DFT results

Boltzmann equation in r²SCAN+rVV10 gives MnPt2Se6 in C2/m an off-diagonal share of the lattice thermal conductivity at room temperature from r2SCAN Boltzmann transport of 0.24 % and a mean ratio of phonon line width to phonon frequency at room temperature (DFT-BTE, r2SCAN) of 0.36 %.

Boltzmann equation in r²SCAN+rVV10 gives Sr4SnN4 in P-1 an off-diagonal share of the lattice thermal conductivity at room temperature from r2SCAN Boltzmann transport of 12.13 %, a ratio of κL in the most conductive direction to that in the least conductive at room temperature (Boltzmann transport, r²SCAN) of 1.31, a worst-direction phonon thermal conductivity kph at room temperature (Boltzmann transport, r2SCAN) of 2.62 W/(m·K), a mean ratio of phonon line width to phonon frequency at room temperature (DFT-BTE, r2SCAN) of 2.84 % and a mean κ_lat at room temperature obtained by solving the phonon Boltzmann equation with r2SCAN force constants of 2.92 W/(m·K).

Boltzmann equation in r²SCAN predicts that orthorhombic YMnO3 has an off-diagonal share of the lattice thermal conductivity at room temperature from r2SCAN Boltzmann transport of 8.44 % and a mean ratio of phonon line width to phonon frequency at room temperature (DFT-BTE, r2SCAN) of 1.91 %.

Boltzmann equation in r²SCAN gives trigonal BaBi2O6 in P-31m an off-diagonal share of the lattice thermal conductivity at room temperature from r2SCAN Boltzmann transport of 3.28 %, a maximum-to-minimum directional phonon thermal conductivity ratio at room temperature from the r²SCAN functional of 1.9, a r2SCAN phonon thermal conductivity κph in the direction of poorest heat conduction at room temperature of 2.60 W/(m·K), a mean phonon Γ/ω (r2SCAN, 300 K) of 1.5 % and a mean κ_lat at room temperature obtained by solving the phonon Boltzmann equation with r2SCAN force constants of 4.17 W/(m·K).

Boltzmann equation in r²SCAN gives double perovskite Sr2HoSbO6 an off-diagonal share of the lattice thermal conductivity at room temperature from r2SCAN Boltzmann transport of 11.00 %, a ratio of κL in the most conductive direction to that in the least conductive at room temperature (Boltzmann transport, r²SCAN) of 1.10, a worst-direction phonon thermal conductivity kph at room temperature (Boltzmann transport, r2SCAN) of 3.38 W/(m·K), a mean ratio of phonon line width to phonon frequency at room temperature (DFT-BTE, r2SCAN) of 2.50 % and an average lattice thermal conductivity at room temperature (r2SCAN) of 3.52 W/(m·K).

Boltzmann equation in r²SCAN+rVV10 predicts that monoclinic SrPbO2 in P2_1/m (remark: relaxed again to a c axis 6% shorter than its try's) has an off-diagonal share of the lattice thermal conductivity at room temperature from r2SCAN Boltzmann transport of 3.79 % and a mean phonon Γ/ω (r2SCAN, 300 K) of 3.0 %.

Boltzmann equation in r²SCAN predicts that triclinic In5SnSb3Te in P1 has an off-diagonal share of the lattice thermal conductivity at room temperature from r2SCAN Boltzmann transport of 2.00 % and a mean ratio of phonon line width to phonon frequency at room temperature (DFT-BTE, r2SCAN) of 1.30 %.

Boltzmann equation in r²SCAN gives orthorhombic CdSiN2 in Pna2_1 an off-diagonal share of the lattice thermal conductivity at room temperature from r2SCAN Boltzmann transport of 1.03 %, a ratio of κL in the most conductive direction to that in the least conductive at room temperature (Boltzmann transport, r²SCAN) of 1.20, a worst-direction phonon thermal conductivity kph at room temperature (Boltzmann transport, r2SCAN) of 24.00 W/(m·K), a mean ratio of phonon line width to phonon frequency at room temperature (DFT-BTE, r2SCAN) of 0.85 % and a mean κ_lat at room temperature obtained by solving the phonon Boltzmann equation with r2SCAN force constants of 26.56 W/(m·K).

Boltzmann equation in r²SCAN gives tetragonal Cs2MgSnTe4 in I-42m an off-diagonal share of the lattice thermal conductivity at room temperature from r2SCAN Boltzmann transport of 7.40 %, a ratio of κL in the most conductive direction to that in the least conductive at room temperature (Boltzmann transport, r²SCAN) of 2.59, a worst-direction phonon thermal conductivity kph at room temperature (Boltzmann transport, r2SCAN) of 0.56 W/(m·K), a mean ratio of phonon line width to phonon frequency at room temperature (DFT-BTE, r2SCAN) of 2.52 % and a mean κ_lat at room temperature obtained by solving the phonon Boltzmann equation with r2SCAN force constants of 0.86 W/(m·K).

Boltzmann equation in r²SCAN predicts that half-Heusler LiAlSi has an off-diagonal share of the lattice thermal conductivity at room temperature from r2SCAN Boltzmann transport of 6.73 %, a ratio of κL in the most conductive direction to that in the least conductive at room temperature (Boltzmann transport, r²SCAN) of 1.00, a worst-direction phonon thermal conductivity kph at room temperature (Boltzmann transport, r2SCAN) of 4.58 W/(m·K), a mean ratio of phonon line width to phonon frequency at room temperature (DFT-BTE, r2SCAN) of 5.73 % and a mean κ_lat at room temperature obtained by solving the phonon Boltzmann equation with r2SCAN force constants of 4.58 W/(m·K).

Boltzmann equation in r²SCAN+rVV10 predicts that tetragonal CuCd2AlTe4 in I-42m has an off-diagonal share of the lattice thermal conductivity at room temperature from r2SCAN Boltzmann transport of 2.15 %, a ratio of κL in the most conductive direction to that in the least conductive at room temperature (Boltzmann transport, r²SCAN) of 1.26, a worst-direction phonon thermal conductivity kph at room temperature (Boltzmann transport, r2SCAN) of 3.62 W/(m·K), a mean ratio of phonon line width to phonon frequency at room temperature (DFT-BTE, r2SCAN) of 1.72 % and a mean κ_lat at room temperature obtained by solving the phonon Boltzmann equation with r2SCAN force constants of 4.24 W/(m·K).

Boltzmann equation in r²SCAN gives monoclinic Na2ZnGeO4 in Pc an off-diagonal share of the lattice thermal conductivity at room temperature from r2SCAN Boltzmann transport of 6.00 %, a ratio of κL in the most conductive direction to that in the least conductive at room temperature (Boltzmann transport, r²SCAN) of 1.51, a worst-direction phonon thermal conductivity kph at room temperature (Boltzmann transport, r2SCAN) of 5.07 W/(m·K), a mean ratio of phonon line width to phonon frequency at room temperature (DFT-BTE, r2SCAN) of 2.20 % and an average lattice thermal conductivity at room temperature (r2SCAN) of 6.5 W/(m·K).

Boltzmann equation in r²SCAN predicts that rhombohedral ScAl2CON in R-3m has an off-diagonal share of the lattice thermal conductivity at room temperature from r2SCAN Boltzmann transport of 1.00 %, a ratio of κL in the most conductive direction to that in the least conductive at room temperature (Boltzmann transport, r²SCAN) of 1.53, a worst-direction phonon thermal conductivity kph at room temperature (Boltzmann transport, r2SCAN) of 21.25 W/(m·K), a mean ratio of phonon line width to phonon frequency at room temperature (DFT-BTE, r2SCAN) of 0.90 %, a mean κ_lat at room temperature obtained by solving the phonon Boltzmann equation with r2SCAN force constants of 28.75 W/(m·K) and an average lattice thermal conductivity at room temperature for a grain size of 20 nm (r2SCAN) of 8.8 W/(m·K).

Boltzmann equation in r²SCAN gives trigonal Mg2CdO3 in P-3m1 an off-diagonal share of the lattice thermal conductivity at room temperature from r2SCAN Boltzmann transport of 3.72 %, a ratio of κL in the most conductive direction to that in the least conductive at room temperature (Boltzmann transport, r²SCAN) of 1.46, a worst-direction phonon thermal conductivity kph at room temperature (Boltzmann transport, r2SCAN) of 7.99 W/(m·K), a mean ratio of phonon line width to phonon frequency at room temperature (DFT-BTE, r2SCAN) of 1.88 % and a mean κ_lat at room temperature obtained by solving the phonon Boltzmann equation with r2SCAN force constants of 10.44 W/(m·K).

Boltzmann equation in r²SCAN predicts that AuInSe2 in I-42m has an off-diagonal share of the lattice thermal conductivity at room temperature from r2SCAN Boltzmann transport of 4.51 %, a ratio of κL in the most conductive direction to that in the least conductive at room temperature (Boltzmann transport, r²SCAN) of 3.12, a worst-direction phonon thermal conductivity kph at room temperature (Boltzmann transport, r2SCAN) of 1.08 W/(m·K), a mean ratio of phonon line width to phonon frequency at room temperature (DFT-BTE, r2SCAN) of 1.84 % and an average lattice thermal conductivity at room temperature (r2SCAN) of 2.61 W/(m·K).

Boltzmann equation in r²SCAN gives antiperovskite Ca3SnO an off-diagonal share of the lattice thermal conductivity at room temperature from r2SCAN Boltzmann transport of 3.76 %, a ratio of κL in the most conductive direction to that in the least conductive at room temperature (Boltzmann transport, r²SCAN) of 1.00, a worst-direction phonon thermal conductivity kph at room temperature (Boltzmann transport, r2SCAN) of 6.98 W/(m·K), a mean ratio of phonon line width to phonon frequency at room temperature (DFT-BTE, r2SCAN) of 1.46 %, a mean κ_lat at room temperature obtained by solving the phonon Boltzmann equation with r2SCAN force constants of 6.98 W/(m·K) and an average lattice thermal conductivity at room temperature for a grain size of 50 nm (r2SCAN) of 4.6 W/(m·K). As measured, Ca3SnO (Pm-3m) has a thermal conductivity of 1.7 W/(m K) (polycrystal, doped, 290 K, four-contact measurement).